Simulation summary

r²SCAN run on Ni3Ta (space group Pmma, #51) finished: magnetic moment = 0.00 μB/atom
r²SCAN run on bismuth oxysulphide (space group I4/mmm, #139) finished: volume = 17.7 Å³/atom
HSE06+D3 run on monteponite (cadmium monoxide) finished: volume = 12.7 Å³/atom [observed: volume 12.95 Å³/atom (diffraction)]
the learned potential PET-OMATPES, at its own relaxed structure and not DFT's run on Li2NiP (space group P4/nmm, #129) finished: volume in a learned potential, at its own relaxed structure = 11.15 Å³ per atom, formation energy in a learned potential, at its own relaxed structures = -0.556 eV per atom, energy above rivals in a learned potential, at its own relaxed structures = 145 meV per atom